AuPAs in P2₁3
functional: DFT-PBEsol
Poisson's ratio (Hill): 0.359
aggregate compressional wave velocity VP: 4.282 km/s
polycrystalline transverse sound velocity: 2.006 km/s
Debye temperature from elastic constants: 253.8 K

Mo₂Ta in Fd3̄m, on the lattice of TaCr2
functional: DFT-r2SCAN
Poisson's ratio (Hill): 0.432
aggregate compressional wave velocity VP: 6.420 km/s
polycrystalline transverse sound velocity: 2.214 km/s
Debye temperature from elastic constants: 313.5 K

Ga₂ZnW in I4̄m2
functional: DFT-PBEsol
Poisson's ratio (Hill): 0.243
aggregate compressional wave velocity VP: 5.202 km/s
polycrystalline transverse sound velocity: 3.033 km/s
Debye temperature from elastic constants: 410.9 K

Ta₇Ge in Pm3̄
functional: DFT-PBEsol
Poisson's ratio (Hill): 0.310
aggregate compressional wave velocity VP: 4.486 km/s
polycrystalline transverse sound velocity: 2.355 km/s
Debye temperature from elastic constants: 302.5 K

TiZnBr₆ in Fm3̄m
functional: DFT-PBEsol
Poisson's ratio (Hill): 0.323
aggregate compressional wave velocity VP: 3.893 km/s
polycrystalline transverse sound velocity: 1.992 km/s
Debye temperature from elastic constants: 208.1 K

CdSr₂SeO₆ in Fm3̄m
functional: DFT-HSE06
Poisson's ratio (Hill): 0.307
aggregate compressional wave velocity VP: 6.049 km/s
polycrystalline transverse sound velocity: 3.192 km/s
Debye temperature from elastic constants: 454.6 K

Ni₄TiMg in F4̄3m
functional: DFT-r2SCAN
Poisson's ratio (Hill): 0.295
aggregate compressional wave velocity VP: 6.404 km/s
polycrystalline transverse sound velocity: 3.454 km/s
Debye temperature from elastic constants: 496.4 K

C15 Al₂La
functional: DFT-PBEsol
Poisson's ratio (Hill): 0.225
aggregate compressional wave velocity VP: 5.271 km/s
polycrystalline transverse sound velocity: 3.142 km/s
Debye temperature from elastic constants: 370.6 K
experimental value: Debye temperature = 352 K (calorimetric, low-temperature heat capacity)

VS₂ in Pa3̄
functional: DFT (LDA)
remark: doubtful
Poisson's ratio (Hill): 0.335
aggregate compressional wave velocity VP: 7.030 km/s
polycrystalline transverse sound velocity: 3.501 km/s
Debye temperature from elastic constants: 469.1 K

ZnCu₂Fe in P4/mmm
functional: DFT-PBEsol
remark: doubtful
Poisson's ratio (Hill): 0.314
aggregate compressional wave velocity VP: 5.245 km/s
polycrystalline transverse sound velocity: 2.730 km/s
Debye temperature from elastic constants: 399.9 K

Rn in Fm-3m, started as R-3m
functional: PET-MAD-S 1.6+D3(BJ) (machine-learned potential)
Poisson's ratio (Hill): 0.378

HgBe₃Se₄ in P4̄3m
functional: PBE0
Poisson's ratio (Hill): 0.284
aggregate compressional wave velocity VP: 4.616 km/s
polycrystalline transverse sound velocity: 2.536 km/s
Debye temperature from elastic constants: 310.8 K

Nb in Fd-3m
functional: DFT-r2SCAN
Poisson's ratio (Hill): 0.375
aggregate compressional wave velocity VP: 5.426 km/s
polycrystalline transverse sound velocity: 2.428 km/s
Debye temperature from elastic constants: 307.2 K
experimental value: Nb (Im-3m): Poisson's ratio = 0.38 (annealed), transverse speed of sound = 2092 m/s (293 K), Debye temperature = 281 K (bulk value); Nb (bcc, Im-3m): longitudinal speed of sound = 5.033 km/s (polycrystal, textured, <110> along BD)

AlNiIrFe in Pmmm
functional: DFT-PBEsol
Poisson's ratio (Hill): 0.329
aggregate compressional wave velocity VP: 5.415 km/s
polycrystalline transverse sound velocity: 2.732 km/s
Debye temperature from elastic constants: 393.9 K

FeBe₄Si in F4̄3m
functional: DFT-PBEsol
Poisson's ratio (Hill): 0.160
aggregate compressional wave velocity VP: 9.903 km/s
polycrystalline transverse sound velocity: 6.303 km/s
Debye temperature from elastic constants: 1020 K

IrNbPb₂O₆ in Fm3̄m
functional: BLYP
Poisson's ratio (Hill): 0.370
aggregate compressional wave velocity VP: 4.862 km/s
polycrystalline transverse sound velocity: 2.205 km/s
Debye temperature from elastic constants: 308.8 K

VSi in P2₁3
functional: DFT-r2SCAN
Poisson's ratio (Hill): 0.304
aggregate compressional wave velocity VP: 7.781 km/s
polycrystalline transverse sound velocity: 4.126 km/s
Debye temperature from elastic constants: 582.8 K

Ar in Fm-3m, at 4 GPa
functional: r2SCAN+D3(BJ)
Poisson's ratio (Hill): 0.319
experimental value: Ar (solid, Fm-3m) at ambient pressure: Poisson's ratio = 0.261 (76.8 K, Hill average of single-crystal elastic constants)

Ce₂CaO₄ in Fd3̄m
functional: DFT-PBEsol
Poisson's ratio (Hill): 0.350
aggregate compressional wave velocity VP: 5.161 km/s
polycrystalline transverse sound velocity: 2.478 km/s
Debye temperature from elastic constants: 321.4 K

SrO in P6₃/mmc
functional: AM05
remark: doubtful
Poisson's ratio (Hill): 0.339
aggregate compressional wave velocity VP: 4.998 km/s
experimental value: SrO (cubic, Fm-3m): Poisson's ratio = 0.21 (polycrystal, 293 K); SrO (phase not stated): longitudinal speed of sound = 5.846 km/s (160 K, Hill average of single-crystal elastic constants)

fluorite-type MgH₂
functional: DFT-r2SCAN
Poisson's ratio (Hill): 0.335

rocksalt InN, at 1 GPa
functional: DFT-r2SCAN
Poisson's ratio (Hill): 0.256
aggregate compressional wave velocity VP: 6.320 km/s
polycrystalline transverse sound velocity: 3.620 km/s
Debye temperature from elastic constants: 514.6 K
experimental value: InN (P63mc) at ambient pressure: Debye temperature = 660 K (298 K)

BaBiS3 in Pm-3m
functional: DFT-HSE06
Poisson's ratio (Hill): 0.278
aggregate compressional wave velocity VP: 4.278 km/s
polycrystalline transverse sound velocity: 2.374 km/s
Debye temperature from elastic constants: 259.2 K

cubic Laves phase Co₂Nb
functional: HSE12
Poisson's ratio (Hill): 0.327
aggregate compressional wave velocity VP: 6.313 km/s
polycrystalline transverse sound velocity: 3.201 km/s
Debye temperature from elastic constants: 463.0 K
experimental value: Debye temperature = 495 K (MgCu2 type, calorimetric, extrapolated to 0 K)

TlPd₇ in Fm3̄m
functional: DFT-PBEsol
Poisson's ratio (Hill): 0.378
aggregate compressional wave velocity VP: 4.398 km/s
polycrystalline transverse sound velocity: 1.951 km/s
Debye temperature from elastic constants: 264.0 K

SnSc₄Te₃ in Pm3̄m, on the lattice of Sc4GeTe3
functional: GAM
Poisson's ratio (Hill): 0.323
aggregate compressional wave velocity VP: 4.201 km/s
polycrystalline transverse sound velocity: 2.150 km/s
Debye temperature from elastic constants: 245.2 K

CuSr₂Sb in Fm3̄m, on the lattice of Sr2AuSb
functional: DFT-PBEsol
Poisson's ratio (Hill): 0.234
aggregate compressional wave velocity VP: 3.590 km/s
polycrystalline transverse sound velocity: 2.117 km/s
Debye temperature from elastic constants: 226.8 K

Li2MgSn in F-43m
functional: DFT-r2SCAN
Poisson's ratio (Hill): 0.191
aggregate compressional wave velocity VP: 4.862 km/s
polycrystalline transverse sound velocity: 3.005 km/s
Debye temperature from elastic constants: 366.8 K

Fe₂TiGe in Fm3̄m, on the lattice of HfFe2Ge
functional: DFT (LDA)
remark: doubtful
Poisson's ratio (Hill): 0.239
aggregate compressional wave velocity VP: 6.133 km/s
polycrystalline transverse sound velocity: 3.591 km/s
Debye temperature from elastic constants: 509.8 K

LaCuO3 in Pm-3m
functional: DFT-r2SCAN
Poisson's ratio (Hill): 0.284
aggregate compressional wave velocity VP: 6.628 km/s
polycrystalline transverse sound velocity: 3.638 km/s
Debye temperature from elastic constants: 537.3 K

Cr3Si-type RhNb₃
functional: DFT-r2SCAN
Poisson's ratio (Hill): 0.309
aggregate compressional wave velocity VP: 6.040 km/s
polycrystalline transverse sound velocity: 3.173 km/s
Debye temperature from elastic constants: 410.6 K

CsPCl₆ in F4̄3m
functional: DFT-HSE06
Poisson's ratio (Hill): 0.350
aggregate compressional wave velocity VP: 1.737 km/s
polycrystalline transverse sound velocity: 0.834 km/s
Debye temperature from elastic constants: 84.89 K